First-principles data

According to DFT-PBE, the (010) face of Nb2V2CN3 (Cm) (6.1-Å-thick slab) has a surface energy per unit area of 2.2 J m-2.

According to PET-OMat-S (machine-learned potential), La2Zn6SnGe2 (Amm2) has a volume of 21 Å³ per atom.

At the HSE03 level, Te2Se (C2) shows a calculated E_gap of 0.4 eV.

At the PBE+D3 level, the (010) face of demicheleite-(I) (bismuth thioiodide) (Pnma) (6.2-Å-thick slab) shows a valence band maximum below the vacuum level of 5.2 eV. Measurements on BiSI (Pnma) find an ionisation energy of 6.1 eV (approximate, BiOI contamination on sample surface).

At the DFT-PBE level, the (0001) face of Hf3Sb (P6_3/mmc) (10.3-Å-thick slab) shows a mean NN distance of 3.019 angstrom, a vertical distance between the film's topmost and bottommost nuclei of 8.220 angstrom and a shortest nearest-neighbor distance of 2.984 angstrom.

At the PET-MAD-S 1.6 (machine-learned potential) level, the (11-20) face of CaCdZnSb2 (P3m1) (6.8-Å-thick slab) shows a surface energy per unit area of 0.6 J m-2.

According to DFT (LDA), a 2D form of BiSbSe2Te has an EA of 4.9 eV.

According to vdW-DF-cx, Na4Br3F (Pm-3m) (remark: doubtful: the cell and its end members may not have kept one structure) has an alloy formation enthalpy from the Fm-3m parent compounds NaF and NaBr of 128.2 meV atom⁻¹.

At the DFT-PBE level, a neutral missing W atom (6-fold site) in Hf2ZrW3N6 (P-6) (36-atom supercell, elemental reference states) (remark: doubtful: it includes the strain energy of another functional's geometry) shows an energy of formation of 2.0 eV.

At the rev-vdW-DF2 level, a sheet of TiCrS4 (P2/m) (1 layer) (remark: doubtful) shows a vacuum work function of 6.1 eV.

According to r²SCAN+rVV10, ScGeBiTe4 (R3m) has a hole eff. mass (directional harmonic avg.) of 0.334 m_e.

According to DFT-PBE, a 2D form of Hf2TiZrSe7Te has a vacuum work function of 5.1 eV.

According to DFT (LDA), a 2D form of α-stannous selenide (Pnma) (3-layer-thick film) has a valence band maximum below the vacuum level of 4.6 eV. In experiments on SnSe (orthorhombic (GeS-type, Pnma)), the ionisation energy is 4.92 eV ((100) face, XPS secondary cut-off).

According to DFT-PBEsol, ZrSnGe2O8 (P-1) has a volume of 10 Å³ per atom.

According to DFT (LDA), a (101) film of CaFe2P2 (about 7 Å thick) (remark: doubtful) has a vacuum work function of 4.9 eV.

At the DFT-PBEsol level, YScO3 (Pnma) shows a ΔHf of -3.7 eV/atom.